formula	space group	case	method	remark	result	measured
SnZrSr2O6	I4/m	-1.6% biaxial strain parallel to (100)	GGA-PBEsol	-	strain energy 7.340 meV atom⁻¹; mean biaxial stress (tension positive) -5.345 GPa	-
ordered CdSnAs0.5P1.5	Pc	-	GGA-PBEsol	doubtful: it includes the strain energy of another functional's geometry	heat of formation -0.05 eV atom⁻¹	-
Si2N2O	Cmc21	+3% biaxial strain in the (001) plane	HSE06@PBE	-	computed band gap 6.07 eV	-
AlBNSb	P-6m2	lattice parameters set to AlBNAs values	PBE+D3(BJ)	without LO-TO splitting	highest optical phonon frequency at Γ 1148 cm^-1	-
NaCl-type LaN	-	-	PET-OMAD-S (machine-learned potential)	-	heat of formation -1.15 eV atom⁻¹	formation enthalpy -302 kJ/mol (rock salt)
TlKNa2F6	Fm-3m	-	GGA-PBE	-	computed lowest direct band-gap energy E_dir 3.731 eV	-
A15 Cr3Si	-	[110], [001] shear strain component = +6.75%	GGA-PBEsol	-	avg. NN distance r_NN 2.287 Å; distance from silicon to the closest atom in its first coordination shell 2.453 Å; largest Si–ligand distance in the first coordination shell 2.539 Å	-
ordered MgS0.5Se0.5	P3m1	+2% [0001] uniaxial strain, lateral dimensions fixed	PBE0@PBE	-	computed lowest direct band-gap energy E_dir 4.362 eV	-
TaWMo2	Cmm2	-	GGA-PBEsol	-	mean density of states in a window of roughly ±0.2 eV centred on E_F 0.433 states/eV per atom; average Fermi velocity 7.097 10⁵ m/s; Drude plasma energy ħω_p averaged over directions 6.961 eV; direction-averaged resistivity scaling figure of merit (ρ_0λ) 8.989 10⁻¹⁶ Ω m²	-
Sn2HfSiO8	Pmmm	-1% biaxial strain parallel to (001)	GGA-PBEsol	-	V/N 11.1 Å³ per atom	-
HfSiO4	I41/amd	+2.4% uniaxial strain along [100]	GGA-PBE	-	computed lowest direct band-gap energy E_dir 5.486 eV	-
CdTeMoO6	-	ultrathin sheet, ε_yy = +3%, other strain components zero, y in-plane and ⊥ shortest lattice vector	PBE0@PBE	-	EA 3.91 eV	-
MoZrO4	P21	+3% [001] uniaxial strain	GGA-PBE	-	mean density of states in a window of roughly ±0.4 eV centred on E_F 0.371 states/eV per atom	-
MoW2NbC4	Cmm2	-	MACE-MPA-0 (machine-learned potential)	-	minimum optical phonon frequency ω_min at the Γ point (imaginary modes negative) 145.0 cm^-1	-
ordered Mg0.5Zn0.5S0.5Se0.5	P3m1	-	HSE06	-	computed band gap 2.87 eV	-
MoSeO4	P2/m	-	PET-OMat-S (machine-learned potential)	-	V/N 12.0 Å³ per atom	-
Ni4Pb2O9F2	C2/m	-	PBE+U	-	heat of formation -1.03 eV atom⁻¹	-
YLuCl6	-	sheet, +3% biaxial strain in its plane	GGA-PBEsol	-	EA 3.12 eV	-
β-Si3N4	P63/m	at 16 GPa	GGA-PBE	-	minimum optical phonon frequency ω_min at the Γ point (imaginary modes negative) 161.4 cm^-1	-
ordered Hg0.125Zn0.875Se0.5S0.5	Pm	+1% biaxial strain parallel to (001)	GGA-PBE	-	directional harmonic mean hole mass ⟨1/m_h*⟩⁻¹ 0.301 m_0; strain energy 1.465 meV atom⁻¹; mean biaxial stress (tension positive) 1.160 GPa	-
CoTiGe2	Pmn21	-	PET-OMat-S (machine-learned potential)	-	compression modulus 133 GPa	-
Ni3PtGeSi3	Pm	-	r²SCAN	doubtful: it includes the strain energy of another functional's geometry	heat of formation -0.47 eV atom⁻¹	-
3R-WS2	-	(0001) biaxial strain, ε_∥ = -2.25%, ε_⊥ = 0	GFN1-xTB (tight binding)	-	directional harmonic mean hole mass ⟨1/m_h*⟩⁻¹ 0.658 m_0; strain energy 13.88 meV atom⁻¹; mean biaxial stress (tension positive) -6.123 GPa	WS2 (single layer, P63/mmc): hole mass 0.39 m_e (monolayer, film, 300 K, parabolic fit of ARPES bands)
Ge3Si3N8	P3	+3% biaxial strain in the (11-20) plane	GGA-PBEsol	-	length of lattice vector a 8.158 Å; lattice parameter c 5.997 Å; density 4.086 g/cm³; avg. NN distance r_NN 1.785 Å; distance from silicon to the closest atom in its first coordination shell 1.750 Å; largest Si–ligand distance in the first coordination shell 1.790 Å	-